DFT results

GaInN3Y in Imm2; HSE06@PBE; theoretical energy band gap: 1.63 eV
half-Heusler PdSbSc, (110) plane strained biaxially by +0.75%; GW (G0W0@PBE); theoretical energy band gap: 0.39 eV; vs measured: unstrained PdSbSc (F-43m): band gap = 0.23 eV